Calculated properties

Within GGA-PBE, CoPdB (Ima2) (remark: doubtful: it includes the strain energy of another functional's geometry) is found to have a formation enthalpy of 0.00 eV/atom.

Within GGA-PBEsol, W2Mo3 (C2/m) (+1.5% uniaxial strain along [100], other dimensions held) is found to have a density of states within about 0.2 eV of the Fermi energy of 0.552 states/eV per atom, an E(ε) − E(0) of 5.172 meV per atom and a uniaxial normal stress (compression negative) of 7.262 GPa.

Within PET-OMAD-S (machine-learned potential), Cu2HfGeO6 (R3) (at 4 GPa) is found to have a volume of 10.1 A^3/atom.

WN (tungsten mononitride) (P63/mmc) was studied in GGA-PBEsol, where its volume equals 10.0 A^3/atom. Experimentally, WN (P-6m2) has a volume of 10.23 Å³/atom (diffraction).

CoPdGe (P4/nmm) (on the lattice of TiPdGe) was studied in DFT-LDA, where its density of states within about 0.2 eV of the Fermi energy equals 1.161 states/eV per atom, its spin polarization around the Fermi energy equals -69.23 % and its largest atomic spin magnetic moment equals 0.676 μB.

Within GGA-PBE, PbZnSe2 (R-3m) is found to have a volume of 24.3 A^3/atom.

A sheet of WPI was studied in GGA-PBEsol, where its average nearest-neighbor distance equals 2.549 angstrom, its height difference Δz between the highest and lowest atoms equals 3.455 angstrom, its a equals 3.383 angstrom and its I-site bond length averaged over the 3 nearest neighbours equals 2.826 angstrom.

W2Mo2SeTe7 (Pm) (+2% biaxial strain in the (001) plane) was studied in PBE+D3(BJ), where its a equals 6.408 angstrom, its b lattice parameter equals 3.521 angstrom, its lattice constant c equals 13.07 angstrom, its crystallographic density D_x equals 8.671 g/cm³, its average nearest-neighbor distance equals 2.699 angstrom and its minimum first-shell distance around W equals 2.526 angstrom.